DFT results

| Formula | Symmetry | System | Functional | Remark | Result | expt. |
|---|---|---|---|---|---|---|
| monoclinic AlGa7P7As | Cm | - | DFT (PBEsol) | - | calculated largest energy gap near the Fermi level 1.394 eV; calculated energy gap between occupied and unoccupied states 1.394 eV | - |
| rhombohedral Tl2LaRbBr6 | R3 | Se substitutional on Br (2-fold site), doped with 8.33% selenium | DFT (PBEsol) | - | calculated largest energy gap near the Fermi level 2.537 eV; calculated energy gap between occupied and unoccupied states 0.214 eV | - |
| BaGeAs2O8 | C2/m | neutral O vacancy (site 3 of 3), 36-atom cell | HSE06 hybrid DFT | - | calculated largest energy gap near the Fermi level 3.957 eV; calculated energy gap between occupied and unoccupied states 3.957 eV | - |
| triclinic SbAuF6 | P-1 | H substitutional on F (site 2 of 3), 1 out of 24 | HSE03 | - | calculated largest energy gap near the Fermi level 3.126 eV; calculated energy gap between occupied and unoccupied states 3.126 eV | - |
| α-V2Zn3O8 | - | Hg substitutional on Zn (site 2 of 2), 1 out of 6 | HSE12 | - | calculated largest energy gap near the Fermi level 4.553 eV; calculated energy gap between occupied and unoccupied states 4.553 eV | undoped V2Zn3O8 (Cmce): band gap 2.96 eV (powder, UV-vis absorption edge with integrating sphere) |
| Cs2AuAs | Cmcm | neutral Cs vacancy, 32-atom cell | DD-RSH-CAM | - | calculated largest energy gap near the Fermi level 1.252 eV; largest on-site spin moment 0.112 μB | - |
| antiferrodistortive TiSrO3 | - | K substitutional on Ti, 1 out of 8 | HSE06 hybrid DFT | - | calculated largest energy gap near the Fermi level 1.866 eV; calculated energy gap between occupied and unoccupied states 0.102 eV; total spin magnetic moment of the cell 3 μB; largest on-site spin moment 0.425 μB | undoped TiSrO3 (perovskite, I4/mcm): band gap 3.22 eV (single crystal, 8 K, photoluminescence) |
| orthorhombic AlGa3AsSb3 | Pmm2 | Mg substitutional on Ga (next to 4 Sb), 1 out of 12 | HSE06 hybrid DFT | - | calculated largest energy gap near the Fermi level 0.660 eV; calculated energy gap between occupied and unoccupied states 0.000 eV | - |
| orthorhombic Ga2ZnO4 | Imma | - | HSE06 hybrid DFT | - | calculated largest energy gap near the Fermi level 3.379 eV; calculated energy gap between occupied and unoccupied states 3.379 eV | - |
| triclinic TiFe3Bi3PbO12 | P1 | neutral O-site vacancy (site 12 of 12), 40 atoms per supercell | HSE06 hybrid DFT | not the ground state; doubtful | calculated largest energy gap near the Fermi level 0.927 eV | - |
| monoclinic PbGeP2O8 | C2/c | neutral antisite P on the Ge sublattice, 48 atoms per supercell | HSE06 hybrid DFT | - | calculated largest energy gap near the Fermi level 3.567 eV; calculated energy gap between occupied and unoccupied states 1.452 eV; total spin magnetic moment of the cell 1 μB; largest on-site spin moment 0.301 μB | - |
| trigonal Hf2NaN3 | P-3m1 | - | HSE06 hybrid DFT | - | calculated largest energy gap near the Fermi level 2.970 eV; calculated energy gap between occupied and unoccupied states 2.970 eV | - |
| monoclinic AlGa5N6 | Pm | neutral interstitial O atom, 24 atoms per supercell | DFT (PBEsol) | - | calculated largest energy gap near the Fermi level 1.809 eV; calculated energy gap between occupied and unoccupied states 1.809 eV | - |
| tetragonal HgAg2Br4 | I-42m | neutral interstitial Ar atom, 35 atoms per supercell | r2SCAN0 | - | calculated largest energy gap near the Fermi level 3.241 eV; calculated energy gap between occupied and unoccupied states 3.241 eV | - |
| cubic CaSiO3 perovskite | - | Pt substitutional on Si, 1 out of 8 | DD-PBE0 | - | calculated largest energy gap near the Fermi level 5.195 eV; calculated energy gap between occupied and unoccupied states 5.195 eV | - |
| orthorhombic AlIn3P2Sb2 | Fmm2 | - | HSE06 hybrid DFT | - | calculated largest energy gap near the Fermi level 0.694 eV; calculated energy gap between occupied and unoccupied states 0.694 eV | - |
| orthorhombic K2HN3C3O3 | Cmcm | neutral native H interstitial, 24 atoms per supercell | HSE06 hybrid DFT | - | calculated largest energy gap near the Fermi level 3.924 eV; calculated energy gap between occupied and unoccupied states 1.896 eV; total spin magnetic moment of the cell 1 μB; largest on-site spin moment 0.322 μB | undoped K2HN3C3O3 (Cmcm): optical gap 4.94 eV (UV absorption cut-off edge) |
| cubic AgLaFr2Br6 | Fm-3m | - | HISS | - | calculated largest energy gap near the Fermi level 5.081 eV; calculated energy gap between occupied and unoccupied states 5.081 eV | - |
| monoclinic Al3Ga3As2Sb4 | Pm | neutral antisite Ga on the Sb sublattice (site 3 of 4), 24 atoms per supercell | HSE06 hybrid DFT | - | calculated largest energy gap near the Fermi level 0.397 eV; calculated energy gap between occupied and unoccupied states 0.000 eV | - |
| kesterite SnCu2MgSe4 | - | - | r2SCANh | doubtful | calculated largest energy gap near the Fermi level 0.949 eV | - |
| wurtzite-stannite ZnCu2GeS4 | - | Cl substitutional on S (site 1 of 3), 1 out of 16 | CAM-B3LYP | doubtful | calculated largest energy gap near the Fermi level 3.539 eV | undoped ZnCu2GeS4 (orthorhombic, Pmn21): band gap 2.0 eV |
| BiSrSe2F | - | Ti substitutional on Bi in a sheet, 1 out of 4 | r2SCAN meta-GGA | doubtful | calculated largest energy gap near the Fermi level 0.221 eV | - |
| MgGeP2 | I-42d | - | BLYP | - | calculated largest energy gap near the Fermi level 1.648 eV; calculated energy gap between occupied and unoccupied states 1.648 eV | MgGeP2 (sphalerite, F-43m): band gap 2.0 eV |
| orthorhombic AuScO3 | Cmmm | Pb substitutional on Au (site 2 of 2), 1 out of 6 | HSE06 hybrid DFT | doubtful: the cell isn't fully relaxed | calculated largest energy gap near the Fermi level 2.529 eV; calculated energy gap between occupied and unoccupied states 0.000 eV | - |
| wurtzite-derived Mg2PN3 | - | Ir substitutional on Mg, 1 out of 12 | HISS | - | calculated largest energy gap near the Fermi level 3.166 eV; calculated energy gap between occupied and unoccupied states 3.166 eV; total spin magnetic moment of the cell 1 μB; largest on-site spin moment 0.577 μB | undoped Mg2PN3 (Cmc21): band gap 5.0 eV (powder, diffuse reflectance) |
| Cu2ZnSnS4 | I-4 | - | DD-r2SCANH | - | calculated largest energy gap near the Fermi level 1.194 eV; calculated energy gap between occupied and unoccupied states 1.194 eV | - |
| InGaZnO4 | R3m | Mg substituting for Ga, 1 in 4 | HSE06 hybrid DFT | - | calculated largest energy gap near the Fermi level 2.911 eV; calculated energy gap between occupied and unoccupied states 0.000 eV; total spin magnetic moment of the cell 1 μB; largest on-site spin moment 0.162 μB | undoped InGaZnO4 (R-3m): band gap 3.5 eV (single crystal) |
| tetragonal CaBa3F8 | I4/mmm | - | RS-DDH | - | calculated largest energy gap near the Fermi level 10.79 eV; calculated energy gap between occupied and unoccupied states 10.79 eV | - |
| Cd3Zn2S5 | Imm2 | - | r2SCAN meta-GGA | - | calculated largest energy gap near the Fermi level 1.824 eV; calculated energy gap between occupied and unoccupied states 1.824 eV | - |
| rhombohedral Sr2TeBr2 | R-3m | neutral antisite Br on the Te sublattice, 35 atoms per supercell | r2SCAN+D4 | - | calculated largest energy gap near the Fermi level 3.418 eV; calculated energy gap between occupied and unoccupied states 0.000 eV | - |
| cubic BiHgBaRb | F-43m | neutral antisite Hg on the Ba sublattice, 32 atoms per supercell | r2SCAN meta-GGA | - | calculated largest energy gap near the Fermi level 0.663 eV; calculated energy gap between occupied and unoccupied states 0.346 eV | - |
| monoclinic Zn3Cd2MgO6 | Pm | - | DD-RSH-CAM | - | calculated largest energy gap near the Fermi level 2.826 eV; calculated energy gap between occupied and unoccupied states 2.826 eV | - |